crystal, space group, case, observed, theory, remark, result
W2S3Se, P-3m1, -, -, LDA, doubtful: it includes the strain energy of another functional's geometry, energy relative to the ordered P3m1 structure 1.075 meV/atom
Pb4AlRuTa2O12, No. 139, -, -, MACE-MPA-0 (machine-learned potential), -, volume 13.0 Å3/atom
RbLiAu2, No. 123, at 2 GPa, -, r2SCAN, doubtful, average Fermi velocity 6.225 10⁵ m/s
NiCu4, No. 166, -, -, EAM (force field), -, volume 11.6 Å3/atom
B2 TaRu, Pm-3m, -, -, AM05, -, density of electronic states g(E) within roughly 0.2 eV on either side of the Fermi level 1.482 states/eV per atom; average Fermi velocity 3.502 10⁵ m/s
EuB2TiO6, No. 148, -, -, PBE+U, -, cell parameter a 4.955 Å; unit cell dimension c 16.39 Å
Nb4AsP3, No. 5, "biaxial ε_∥ = +2.25%, (010) plane", -, PBE, -, computed band gap 0.00 eV
Li2NiMn3O8, No. 166, "+1% (0001) biaxial strain, out-of-plane dimension fixed", -, PBE, not the ground state, mean nearest-neighbour distance 1.939 Å; min. Mn–1NN distance 1.916 Å; distance from manganese to the furthest atom in its first coordination sphere 1.964 Å
Li2PbHfSe4, No. 25, -, -, LDA, -, volume 22.3 Å3/atom
rock-salt ScN, Fm-3m, -, "ScN (Fm-3m): highest zone-centre phonon 340.7 cm⁻¹ (film, spectroscopic ellipsometry)", CHGNet 0.3.0 (machine-learned potential), without LO-TO splitting, top zone-centre optical mode 211 1/cm
Pt2SSe3, P21/m, -, -, r²SCAN+D3(BJ), -, ρ 8.894 g/cc; mean nearest-neighbour distance 2.468 Å; cell parameter a 8.241 Å; b-axis lattice constant 3.681 Å; unit cell dimension c 8.270 Å; β angle of the conventional unit cell 101.1 degrees
TaSi2C3, No. 119, -, -, PBEsol, -, density of electronic states g(E) within roughly 0.2 eV on either side of the Fermi level 0.354 states/eV per atom
Sn5C3, P-43m, -, -, PBE, -, softest optical mode frequency at q = 0 (negative if unstable) 74.76 1/cm
WReS3Te, No. 156, -, -, PBE+D3(BJ), -, density of electronic states g(E) within roughly 0.2 eV on either side of the Fermi level 0.445 states/eV per atom; spin polarisation near the Fermi level 4.50 %; highest spin magnetic moment among all atomic sites 0.219 μ_B
Pb2SSe, -, "atomically thin sheet, uniaxial strain ε_xx = +4%, x ∥ shortest lattice vector", -, PBEsol, -, cell parameter a 4.422 Å; b-axis lattice constant 4.159 Å; mean nearest-neighbour distance 2.715 Å; thickness excluding van der Waals radii 2.768 Å; min. Se–1NN distance 2.768 Å; distance from selenium to the furthest atom in its first coordination sphere 3.036 Å
SiC, P63/mmc, -, "SiC (phase not stated): formation enthalpy -65.3 kJ/mol (298 K, marked uncertain)", PBE+D3(BJ), -, enthalpy of formation 0.30 eV per atom